| Compound | Space group | System | Method | Remark | Result | experimental value |
|---|---|---|---|---|---|---|
| alpha-quartz-type FePO4 | P3121 | - | r²SCAN+U | - | shear modulus 18 GPa; Young's modulus 44 GPa | - |
| FeCuAl | P4/nmm, tetragonal | - | r²SCAN+rVV10 | - | largest atomic moment 2.46 μB; magnetisation 0.73 T; size of the spin polarisation at Fermi level 28 %; lead of parallel spins over the best other order 9 meV per magnetic atom | - |
| MgZn4S5 | P3m1, trigonal | - | DD-r²SCANH with spin-orbit coupling | - | calculated band gap 4.11 eV | - |
| BiMg2FeO6 | R3 | start: r²SCAN | DFT (r²SCAN) | - | band gap of the r2SCAN run from which G0W0 starts 1.22 eV | - |
| ScMn2Pt9 | P4/mmm, tetragonal | (111) face | r2SCAN | - | work function 4.72 eV | - |
| WFeB | Pnma, orthorhombic | (112) face | r2SCAN | - | surface energy 3.18 J/m2 | - |
| CaCu6O6F2 | R-3m, rhombohedral | - | r2SCAN | - | volume 13.4 Å³/atom | - |
| Ca2Au5Zn5 | Pmmm, orthorhombic | (120) face | r2SCAN | - | surface energy 0.94 J/m2 | - |
| T2-MgAl2C2 | - | - | G₀W₀@r²SCAN | - | calculated band gap by G0W0 2.79 eV | - |
| Ba2SnGeF12 | R-3, rhombohedral | without spin polarization | r2SCAN | - | density 5.08 g/cm³; cohesive energy 4.69 eV/atom | - |
| Fe3Pd13 | Amm2 | - | r2SCAN | - | formation energy -0.12 eV/atom | - |
| BiGa3(NO2)4(NO3)16 | I-4, tetragonal | (110) face | r²SCAN+rVV10 | - | surface energy 0.19 J/m2 | - |
| MoTc2B | Cmcm, orthorhombic | (021) face | r2SCAN | - | surface energy 3.35 J/m2 | - |
| Cu4In | I4/m, tetragonal | - | r2SCAN | - | mean surface energy of the equilibrium shape 1.20 J/m²; flatness of the equilibrium shape 1; elongation of the equilibrium shape 1.03; sphericity of the equilibrium shape 0.93; formation energy of a 5 nm particle 0.144 eV per atom | - |
| MgZnGe2P4 | I-4, tetragonal | - | HSE06 | - | net magnetic moment 0.00 μB/atom | - |
| Bi3ScS6 | R-3 | - | r²SCAN+rVV10 | - | calculated band gap 1.92 eV | - |
| C6H12O | Pc, monoclinic | C-site B | the study of a defect (r²SCAN+rVV10, along one configuration coordinate) | - | defect's Huang-Rhys factor 15.0; room-temperature width of the acceptor's emission band 0.931 eV | - |
| TiNb4In | Cm, monoclinic | - | r2SCAN | - | largest atomic moment 0.88 μB; magnetisation 0.00 T; size of the spin polarisation at Fermi level 0.00 %; lead of parallel spins over the best other order -12 meV per magnetic atom | - |
| Nd3IrSi2 | Pnma, orthorhombic | - | r2SCAN | - | volume 24.7 Å³/atom | - |
| MoSi2-type Ti2Zn | - | (101) face | r2SCAN | - | work function 3.43 eV | - |
| Hg2CdSe3 | Cc | - | r²SCANh | - | calculated band gap 0.37 eV | - |
| La3AlS6 | Cmc21, orthorhombic | (221) face | r2SCAN | - | surface energy 0.58 J/m2 | - |
| CaNiAl2 | Cmcm | - | r2SCAN | - | density 3.41 g/cm³; energy above competing phases -18 meV/atom; cohesive energy 3.98 eV/atom; states at Fermi level 0.45 per eV per atom | - |
| Ba12La7LuTi8Nb8O60 | P3m1, trigonal | - | HSE06 | - | calculated band gap 4.05 eV | - |
| Pr(CN2)F | Cmcm, orthorhombic | atoms: as cut | G₀W₀@r²SCAN | 4f levels left out | calculated band gap by G0W0 5.14 eV | - |
| bismutocolumbite (bismuth orthoniobate) | - | start: r²SCAN | GW (G₀W₀@r²SCAN) | - | calculated band gap 4.51 eV | optical gap = 3.08 eV (at an unstated temperature, by diffuse reflectance, on a polycrystal) |
| Ag4CdGe2S7 | Cc | - | the study of doping limits (r²SCAN, against HSE06's band edges) | - | n-type doping limit below the conduction-band bottom 0.70 eV; p-type doping limit above the valence-band top 0.43 eV; higher doping limit 0.70 eV | - |
| Cu2CdSnSe3S | Cm | - | r2SCAN | - | volume 23.7 Å³/atom | - |
| Zr7N8 | P-1, triclinic | - | r²SCAN+rVV10 | - | shear modulus 156 GPa; Young's modulus 384 GPa | - |
| Bi24ZrSb7Se48 | P1, triclinic | - | r²SCAN+rVV10 | - | formation energy -0.41 eV/atom | - |
| Bi2Si2O7 | C2/m, monoclinic | - | r2SCAN | without LO-TO splitting | highest zone-center phonon frequency 1050 cm-1 | - |
| Ba5Ge2N6 | C2/c, monoclinic | - | HSE06 | - | volume 20.1 Å³/atom | - |